First-principles data

According to PBE+D3(BJ), W3MoSe8 (P-6m2) has a formation energy per atom of -0.59 eV atom⁻¹.

At the SevenNet-l3i5 (machine-learned potential) level, MgIrP2 (R3m) shows a formation energy per atom of -0.20 eV atom⁻¹.

According to PET-OMat-S (machine-learned potential), ThCr2Si2-type BaPd2As2 (I4/mmm) has a formation energy per atom of -0.74 eV atom⁻¹.

According to AM05, PbHfO3 (Amm2) (remark: doubtful: it includes the strain energy of another functional's geometry) has a formation energy per atom of -2.48 eV atom⁻¹.

At the MACE-MPA-0 (machine-learned potential) level, beta-NaGaO2 shows a formation energy per atom of -2.01 eV atom⁻¹.

At the MACE-MPA-0 (machine-learned potential) level, CaZrO2S (P4/mmm) shows a formation energy per atom of -2.64 eV atom⁻¹.

According to DFT (PBE), SrZrO3 (R3m) has a formation energy per atom of -3.28 eV atom⁻¹. In experiments on SrZrO3 (Pnma), the formation enthalpy is -3.6634 eV/atom (298 K).

At the PET-OMat-S (machine-learned potential) level, RhGe (Pm-3m) shows a formation energy per atom of -0.30 eV atom⁻¹. As measured, RhGe (Pnma) has a formation enthalpy of -113.8 kJ/mol (direct synthesis calorimetry).

According to DFT (PBEsol), HfVO4 (Cmmm) (remark: doubtful: it includes the strain energy of another functional's geometry) has a formation energy per atom of -2.91 eV atom⁻¹.

At the PBE+U level, CoTi3O7 (R-3) shows a formation energy per atom of -3.05 eV atom⁻¹.

According to DFT (PBEsol), ZrTi3MoN5 (R3m) has a formation energy per atom of -1.61 eV atom⁻¹.

According to DFT (PBEsol), SnGe3Si2N8 (Pm) (remark: doubtful) has a formation energy per atom of -0.43 eV atom⁻¹.

At the DFT (PBE) level, ordered PdNiSi0.5Ge1.5 (Pm) (remark: doubtful: it includes the strain energy of another functional's geometry) shows a formation energy per atom of -0.38 eV atom⁻¹.

At the MACE-MPA-0 (machine-learned potential) level, K2CdSe2O6 (R-3m) shows a formation energy per atom of -1.42 eV atom⁻¹.

At the SevenNet-0 (machine-learned potential) level, Sr2InNbO6 (Amm2) shows a formation energy per atom of -2.53 eV atom⁻¹.

According to DFT (r2SCAN), ZnSbAsO (P4/nmm) has a formation energy per atom of -0.53 eV atom⁻¹.